Computed values

According to hybrid DFT (HSE06), AlInO4Zn [R3m] has a calculated smallest direct gap of 3.603 eV.
At the GFN1-xTB (tight binding) level, IrNi3Si8 [Cmmm] shows a volume of 15 Å³/atom.
According to DFT (LDA), PtS2Se2Sn [Pm] has a calculated band gap of 0.2 eV.
At the r2SCAN+D3(BJ) level, ordered Mg0.2Zn0.8S [R3m] shows a hole mass (harmonic mean over directions) of 0.501 m_e.
At the PBE+U level, Fe3Na2O6Pd [R-3m] shows a volume of 15 Å³/atom.
At the DFT (PBEsol) level, AlO4P [I-4] (+1% (001) biaxial strain) shows a static permittivity of 4. In experiments on unstrained AlO4P (phase not stated), the static permittivity is 3 (microwave dielectric ceramic).
At the DFT (r2SCAN) level, FeNi6Pt [P4/mmm] (under +3.38% shear between [100] and [001]) shows a calculated band gap of 0.0 eV.
According to PW91, AgCoCu2 [P2] has a net moment of 0.4 μB/atom.
According to DFT (PBEsol), N2SiZn [R3m] (uniaxially strained by -2.25% along [11-20]) has a lowest optical phonon at the zone centre (negative if imaginary) of 156.8 cm⁻¹.
According to PET-OMat-S (machine-learned potential), Ge6Hf3Mn3Y [P6mm] has a bulk modulus of 101 GPa.
According to vdW-DF, white tin (Sn) has a density of states within about 0.2 eV of the Fermi level of 0.570 states/eV per atom and a mean Fermi velocity of 11.39 10⁵ m/s.
At the DFT (r2SCAN) level, LuNi4P2 [P42/mnm] (+0.75% biaxial strain in the (100) plane) shows a volume of 12 Å³/atom.
According to DFT (r2SCAN), wurtzite AlN [P63mc] (remark: without LO-TO splitting) has a top optical phonon of 740 cm-1. When AlN (F-43m) is measured, the highest zone-centre phonon is 646 cm⁻¹ (film, infrared spectroscopic ellipsometry).
According to DFT (PBEsol), AsBaCeNaO6 [F-43m] has a lattice constant a of 8.131 Å, a density of 5.825 g/cm³, a mean distance to the nearest neighbour of 2.098 Å, a shortest distance from Ba to its first shell of neighbours of 2.880 Å and a longest distance from Ba to its first shell of neighbours of 2.880 Å.
At the PET-MAD-S 1.6 (machine-learned potential) level, TaNbW2 [Pm] shows a volume of 17 Å³/atom.
At the DFT (PBEsol) level, In2N7Sc5 [Immm] shows a volume of 12 Å³/atom.